When MgPt₂In [I4/mmm, No. 139] (-1.5% (001) biaxial strain) is calculated with SevenNet-l3i5 (machine-learned potential), the lowest zone-centre optic mode frequency (negative when imaginary) is 90.70 cm-1. We ran DFT-HSE06 on AgCuSc₂Se₄ [I4̄, No. 82] (at 4 gigapascals) and found that its atomic volume is 24.5 Å3/atom. We ran r2SCAN+D3(BJ)+SOC on RbZnGaBr₆ [P312, No. 149] and found that its electron effective mass is 0.70 mₑ. When delafossite copper(I) aluminate [R3̄m, No. 166] is calculated with MACE-MPA-0 (machine-learned potential), the atomic volume is 10.3 Å3/atom. Measurements on it find a volume of 10.04 Å³/atom (diffraction). When Ba₂RuAlO₆ [Fm3̄m, No. 225] is calculated with DFT-HSE06 (remark: not the ground state), the largest local spin magnetic moment μ_spin is 1.771 μ_B. When BaBiO₂I [I4mm, No. 107] is calculated with DFT-r2SCAN, the static dielectric constant κ is 26.8. When ordered LiIn₀.₅Ga₀.₅O₂ [I4̄, No. 82] is calculated with DFT (LDA), the atomic volume is 11.6 Å3/atom. When WReTeSe3 [Pmn21] is calculated with vdW-DF3-opt1, the ΔH_f is -0.21 eV per atom. We ran DFT-r2SCAN on Mg2ScPd3 [P4/mmm] (-1.5% uniaxial strain along [110]) and found that its atomic volume is 16.4 Å3/atom. We ran DFT (LDA) on ordered Cd₀.₂₅Hg₀.₂₅Zn₀.₅S [R3m, No. 160] and found that its ΔH_f is -0.64 eV per atom. When HfZrMoIr [P4mm, No. 99] is calculated with DFT-r2SCAN, the ΔH_f is -0.54 eV per atom. We ran DFT-r2SCAN on CaCd₂Zn₂Te₅ [R3m, No. 160] (+1.5% strain along the [0001] axis, no transverse cell relaxation) and found that its strain energy per atom is 1.766 meV atom⁻¹ and its uniaxial stress (+ tensile, − compressive) is 1.099 GPa. When zirconium disilicide [P6/mmm, No. 191] is calculated with LDA (VWN), the theoretical band-gap energy is 0.00 eV. In the lab, ZrSi2 (Cmcm) shows a band gap of 0 eV (metallic, no gap). We ran DFT-PBEsol on Rh2CdSn3 [Fmmm] (remark: without LO-TO splitting) and found that its top zone-centre optical mode is 224 cm-1. When Ta₄Pt [I4/m, No. 87] is calculated with r2SCAN+SOC, the density of states N(E) averaged over approximately E_F ± 0.4 eV is 0.716 states/eV per atom. We ran SevenNet-0 (machine-learned potential) on BaZn₂GeSi [I4mm, No. 107] and found that its ΔH_f is -0.36 eV per atom. When magnesite (magnesium carbonate) (-0.75% (0001) biaxial strain) is calculated with WC, the theoretical band-gap energy is 4.87 eV. We ran DFT-r2SCAN on MgPbSn4Se5S [Pm] and found that its atomic volume is 27.0 Å3/atom. We ran DFT-PBEsol on Mg₁₀GdY [C2/m, No. 12] and found that its total magnetic moment per atom is 0.62 μB/atom. We ran rev-vdW-DF2 on PdAgO2 [Pmmm] (+1% biaxial strain in the (001) plane) and found that its theoretical band-gap energy is 0.00 eV. We ran DFT-HSE06 on Sc2ZrN [Immm] (remark: without LO-TO splitting) and found that its top zone-centre optical mode is 503 cm-1. When CaAuN [P4₂/mmc, No. 131] is calculated with PET-MAD-S 1.6 (machine-learned potential), the elastic stiffness coefficient c44 is 28.94 GPa, the ν_H is 0.290, the longitudinal wave velocity of the polycrystalline aggregate is 4.387 km/s, the polycrystalline shear wave velocity is 2.385 km/s and the Debye temperature from elastic constants is 304.6 K. We ran DFT-r2SCAN on Zr3GeO8 [I-42m] and found that its unit-cell edge length a is 5.015 Å, its unit cell dimension c is 10.49 Å, its density is 5.968 g/cm3 and its mean nearest-neighbour distance is 1.944 Å. Measurements on Zr3GeO8 (I-42m) find a = 5.005, c = 10.452 Å (diffraction). We ran DFT (LDA) on YClBr₂ [C2/m, No. 12] ((001) in-plane biaxial strain of +2.25%, no out-of-plane cell relaxation) and found that its lowest zone-centre optic mode frequency (negative when imaginary) is 36.01 cm-1.